Computed values

According to DFT-PBEsol, V2CSi (space group R-3m, no. 166) has a lattice constant a of 2.865 Å, a lattice constant c of 19.00 Å, a density of 5.237 g/cm³, a mean distance to the nearest neighbour of 2.154 Å and a shortest distance between two atoms of 1.991 Å.
According to DFT-PBE, CoNi3Si8 (space group Pm-3m) has a lattice constant a of 5.407 Å.
At the rev-vdW-DF2 level, neutral interstitial Li (Li_i) in ordered Ge0.5Si0.5O2 (space group P21, no. 4) (24-atom simulation cell, with respect to the elemental phases) (remark: doubtful: it includes the strain energy of another functional's geometry) shows a defect formation energy of -0.80 eV.
At the PBE+D3 level, a (100)-oriented surface of SnCO4 (space group I-4, no. 82) (film 4.8 angstroms in thickness) (remark: doubtful: it includes the strain energy of another functional's geometry) shows a surface energy of 0.70 J/m2.
At the HSE06+D4 level, aluminum indium gallium arsenide (Al2InGa3As6) (space group P31m, no. 157) shows a calculated band gap of 1.31 eV.
At the DFT-PBEsol level, TiPd2Zn intermetallic (space group P4/mmm, no. 123) shows a density of states within about 0.4 eV of the Fermi level of 0.853 states/eV per atom.
In the lab, bulk Ti (P63/mmc) shows a band gap of 0 eV (a metal, no gap). At the DFT-PBEsol level, the (0001) surface of alpha-Ti (space group P63/mmc) (7.0 Å film) shows a calculated band gap of 0.00 eV.
According to DFT-PBEsol, a (11-20)-oriented surface of Ca4Sb2Se (space group P-6m2, no. 187) (film 9.9 angstroms in thickness) has a mean distance to the nearest neighbour of 2.894 Å, a distance between the film's outermost nuclei of 8.407 Å and a shortest distance between two atoms of 2.682 Å.
At the WC level, a (110)-oriented surface of ordered Sc0.5In0.5N (space group P4/mmm, no. 123) (film 9.1 angstroms in thickness) shows an electron affinity of 3.74 eV.
According to PBE+D3(BJ), Re replacing Mo (ReMo) in ordered W0.5Mo0.5Se2 (space group P-6m2, no. 187) (substituted fraction x = 1/4) has a lattice constant a of 3.264 Å, a lattice constant c of 12.72 Å, a mean distance from the doped site to its 6 nearest neighbours of 2.517 Å and a change in volume per atom of -1.019 %.
According to DFT-PBEsol, a neutral N vacancy (site 3 of 6) in InAl5N6 (space group P3m1) (48-atom cell) has a mean outward shift of the defect site's first shell of neighbours of 0.027 Å and a largest shift of a host atom of 0.056 Å.
According to DFT-PBEsol, a (11-20)-oriented surface of ordered Ba0.5Ca0.5F2 (space group R-3m, no. 166) (film 6.2 angstroms in thickness) has an electron affinity of 0.88 eV.
According to r²SCAN+rVV10, a (11-20)-oriented surface of Hf2Zr2C3N (space group R-3m, no. 166) (film 4.9 angstroms in thickness) (remark: doubtful: it includes the strain energy of another functional's geometry) has a surface energy of 3.94 J/m2.
At the DFT-PBE level, the (110) surface of SnGe (space group F-43m) (8.6 Å film, hydrogen-capped) shows an ionization energy of 4.40 eV.
At the DFT-r2SCAN level, a (010)-oriented surface of PdAuSn8 intermetallic (space group C222, no. 21) (film 11.5 angstroms in thickness) (remark: doubtful) shows a density of states within about 0.2 eV of the Fermi level of 0.402 states/eV per atom.
At the MACE-MPA-0 (machine-learned potential) level, Y3C2I (space group P-3m1, no. 164) shows an energy of formation of -0.71 eV/atom.
According to MACE-MPA-0+D3(BJ) (machine-learned potential), Li8SrCaB4O12 (space group P2/m, no. 10) has a volume of 10.3 Å³/atom.
At the DFT-PBEsol level, the (100) surface of KNa2AsO4 (space group I-42m) (14.3 Å film) shows a calculated band gap of 3.21 eV.
At the DFT (LDA) level, a neutral Sn monovacancy (VSn) (site 4 of 5) in cadmium tin sulfide (CdSn5S6) (space group Pm, no. 6) (24-atom simulation cell, with respect to the elemental phases) (remark: doubtful: it includes the strain energy of another functional's geometry) shows a defect formation energy of 1.89 eV.
At the PBE+D3(BJ) level, a neutral Se monovacancy (VSe) in TaNbS2Se2 (space group P-6m2, no. 187) (24-atom host supercell) (remark: doubtful) shows a density of states within about 0.4 eV of the Fermi level of 0.526 states/eV per atom.
At the PET-OMat-S+D3(BJ) (machine-learned potential) level, YInScAlN4 (space group P2/m, no. 10) (remark: doubtful: the cell and its end members may not have kept one structure) shows an energy of mixing from Y2ScAlN4 and In2ScAlN4 in the P2/m structure of -38.22 meV/atom.
According to rev-vdW-DF2, Cl replacing S (ClS) in Janus PtSSe (space group P3m1, no. 156) (x_Cl = 11.1%) has a density of states within about 0.4 eV of the Fermi level of 0.261 states/eV per atom.
According to vdW-DF-C09, a (001)-oriented surface of AgCu intermetallic (space group C2/m, no. 12) (film 17.2 angstroms in thickness) (remark: doubtful: it includes the strain energy of another functional's geometry) has a surface energy of 1.64 J/m2.
According to PBE+D3(BJ), the neutral Te self-interstitial (Te_i) in ordered W0.5Mo0.5Te2 (space group P-6m2, no. 187) (24-atom simulation cell, with respect to the elemental phases) has a defect formation energy of 4.76 eV.